First-principles data

FeCo₂Si [Fm3̄m] by WC (remark: doubtful: the average over energy may be far from the value at the Fermi level itself, and can even change the other way) -> N(E) within ~0.2 eV of E_F 1.219 states/eV per atom
Al₅Co₄Ti [P4/mmm] by LAK -> N(E) within ~0.2 eV of E_F 0.365 states/eV per atom
Ni₃Hf₄ [P6/mmm] by r2SCAN -> N(E) within ~0.2 eV of E_F 0.738 states/eV per atom, isotropic shear modulus μ (Hill approximation) 65.99 GPa, polycrystalline Young's modulus (Hill) 172.7 GPa, elastic constant C11 274.0 GPa, elastic constant C12 94.15 GPa, elastic constant C13 95.20 GPa
RhCo2Ni2Al5 [P4/mmm] by optB88-vdW -> N(E) within ~0.2 eV of E_F 0.510 states/eV per atom
Ti₄C₃Pb [R3̄m] by optPBE-vdW -> N(E) within ~0.2 eV of E_F 0.481 states/eV per atom
Sn₂GePb [P6̄m2] by PBEsol -> N(E) within ~0.2 eV of E_F 0.194 states/eV per atom
AgYHfMg [P4mm], lattice parameters set to MgHfZrAg values by TM -> N(E) within ~0.2 eV of E_F 1.058 states/eV per atom, ⟨v_F⟩ 2.775 10⁵ m/s
Ga₃Zr₂ [Cmcm] by LDA -> N(E) within ~0.2 eV of E_F 0.459 states/eV per atom
Hf₃Si₂ [P4/mbm] by HSE06 -> N(E) within ~0.2 eV of E_F 0.458 states/eV per atom
ε-NbN by SCAN -> N(E) within ~0.2 eV of E_F 0.533 states/eV per atom
Ti2TaAl3 [Cmmm], -1.2% uniaxial strain along [100] by r2SCAN -> N(E) within ~0.2 eV of E_F 0.601 states/eV per atom, strain energy per atom 0.981 meV/atom, uniaxial tensile stress (negative in compression) -1.470 GPa
V₅Nb [Cmmm], ε_biax = -1.5% in the (001) plane by r2SCAN -> N(E) within ~0.2 eV of E_F 1.624 states/eV per atom, strain energy per atom 5.306 meV/atom, average in-plane normal stress (+ tensile, − compressive) -4.004 GPa
WRuO₅ [Amm2], +1.5% (100) biaxial strain, out-of-plane dimension fixed by r2SCAN -> N(E) within ~0.2 eV of E_F 0.230 states/eV per atom, strain energy per atom 8.466 meV/atom, average in-plane normal stress (+ tensile, − compressive) 7.168 GPa
Mn3Sn [Fm-3m] by r²SCAN+rVV10 (remark: not the ground state) -> N(E) within ~0.2 eV of E_F 0.777 states/eV per atom, ⟨v_F⟩ 3.871 10⁵ m/s, spin polarization P close to the Fermi level -53.97 %, largest local magnetic moment (spin contribution) 3.920 μB, E − E(P63/mmc) 109.1 meV/atom [observed: Mn3Sn (hexagonal, AB-stacked breathing kagome, P63/mmc): ordered moment = 3 μB (for Mn, neutron diffraction)]
NbV2Ge [Ama2], on the lattice of NbV2Si by r2SCAN -> N(E) within ~0.2 eV of E_F 1.195 states/eV per atom
NbRuCoGa [F-43m], on the lattice of NbRuCoAl by HSE06 -> N(E) within ~0.2 eV of E_F 0.243 states/eV per atom, spin polarization P close to the Fermi level 99.91 %, largest local magnetic moment (spin contribution) 1.549 μB